| Compound | Space group | System | Method | Remark | Result | measured |
|---|---|---|---|---|---|---|
| BaV6O11 | P63/mmc | - | B3LYP | - | calculated smallest valence-to-conduction band separation at the same k-point 1.95 eV | - |
| Ba2B6O9(OH)4 | P21 | - | B3LYP | - | calculated energy band gap 7.3 eV | - |
| α-SnS | Pnma | - | PBE | - | lattice parameter a 11.442 Å; b 4.021 Å; lattice constant c 4.460 Å | a = 11.2, b = 3.987, c = 4.334 Å (diffraction, on the paper's own axes) |
| anatase (TiO₂) | - | - | r2SCANh | - | highest Γ-point phonon frequency including LO-TO splitting 885 cm⁻¹ | - |
| MnP-type NiSi | - | - | r2SCAN+D4 | - | bulk modulus B0 185 GPa | bulk modulus 165 GPa (powder, 300 K, synchrotron X-ray diffraction in a diamond anvil cell) |
| ScF3 | Pm-3m | - | r2SCAN | of the electrons alone, at long wavelengths | index of refraction 1.46; optical birefringence 0.000 | refractive index 1.401 (at 589 nm, only one index listed) |
| Os₂La | P6₃/mmc | - | LDA | - | enthalpy of formation 0.0 eV/atom | - |
| LuCd₄O₁₀B₃ | Cm | - | RPBE | - | mean atomic volume 13 Å³/atom | volume 11.77 Å³/atom (293 K, diffraction) |
| chalcanthite (CuSO₄·5H₂O) | - | - | HSE06+D3 | - | enthalpy of formation -1.1 eV/atom | formation enthalpy -2280 kJ/mol for CuSO4(H2O)5 (triclinic) |
| FeOCl | Pmmn | - | optB88-vdW | - | lattice parameter a 3.372 Å; b 3.666 Å; lattice constant c 7.852 Å | a = 3.79 Å (on the paper's own axes) |
| 1T-ZrSe₂ | P3̄m1 | - | BEEF-vdW | without LO-TO splitting | highest optical phonon frequency at Γ 239 cm⁻¹ | - |
| Ni₃Nb | Pmmn | - | LDA | - | lattice parameter a 4.158 Å; b 4.998 Å; lattice constant c 4.455 Å | a = 4.26, b = 5.116, c = 4.565 Å (diffraction, on the paper's own axes) |
| rock-salt SrSe | Fm-3m | - | SCAN | - | aggregate shear modulus 31.0 GPa; Young's modulus of a randomly oriented polycrystal 76.5 GPa; effective isotropic Poisson ratio 0.232; C11 111 GPa; C12 16.0 GPa; C13 16.0 GPa | - |
| half-Heusler CoHfSb | F4̄3m | - | BEEF-vdW | - | mean atomic volume 19 Å³/atom | - |
| In₄P₆S₁₈ | P2₁/c | - | HSE06 | - | mean atomic volume 25 Å³/atom | volume 22.39 Å³/atom (diffraction) |
| Co₂Na₇O₆ | C2/c | - | HSE06 | - | calculated energy band gap 1.9 eV | - |
| beta-AgI | P63mc | - | r2SCAN+rVV10 | - | aggregate shear modulus 3.98 GPa; Young's modulus of a randomly oriented polycrystal 11.5 GPa; effective isotropic Poisson ratio 0.440; C11 37.1 GPa; C12 30.0 GPa; C13 28.0 GPa | shear modulus 4.4 GPa (β), Young's modulus 12 GPa (β), Poisson's ratio 0.4 (β), C11 29.3 GPa (wurtzite, 298 K), C12 21.3 GPa (wurtzite, 298 K), C13 19.6 GPa (β, single crystal, 298 K, constant electric field) |
| In₂Ag₂GeSe₆ | Cc | geometry from r2SCAN plus rVV10 nonlocal correlation | G0W0 from r2SCAN | - | calculated energy band gap 1.5 eV | optical gap 1.59 eV (single crystal, 200 K) |
| KSb5S8 | Pc | - | optB88-vdW | - | mean atomic volume 26 Å³/atom | - |
| Magnéli phase Ti₄O₇ | - | - | LAK | - | mean atomic volume 11 Å³/atom | volume 10.57 Å³/atom (diffraction) |
| delafossite GaAgO₂ | R3̄m | - | r2SCANh | - | enthalpy of formation -1.4 eV/atom | - |
| Yb2Ni12P7 | P-6 | - | PBE+D3 | - | P-wave velocity 5.78 km s⁻¹; S-wave velocity VS 2.95 km s⁻¹; θ_Debye 430 K | - |
| α-Dy₂S₃ | - | - | r2SCANh | 4f levels left out | calculated smallest valence-to-conduction band separation at the same k-point 1.59 eV | band gap 1.77 eV (orthorhombic) |
| YAl2 | Fd-3m | - | PBEsol | - | lattice parameter a 7.808 Å | a = 7.863 Å (powder XRD) |